We ran DFT (PBEsol) on MgAg (space group R-3m) and found that its enthalpy of formation is -0.12 eV/atom. Experimentally, MgAg (B2, Pm-3m) has a formation enthalpy of -37.6 kJ/mol. We ran PBE+U on Gd3Ag2Al7 (space group R-3m) and found that its cell parameter a is 5.593 Å and its cell parameter along the c axis is 26.50 Å. As measured, Gd3Ag2Al7 (R-3m) has a = 5.567, c = 26.382 Å (diffraction). When ordered Cd0.5Zn0.5Te (space group P3m1) ((0001)-plane biaxial strain: +0.75%) is calculated with HSE06@PBE, the calculated smallest valence-to-conduction band gap at the same k-point is 1.337 eV. We ran DFT (PBEsol) on In5GaP6 (space group P3m1) (+1.5% uniaxial strain along [0001]) and found that its cell volume per atom is 24.7 Å³/atom.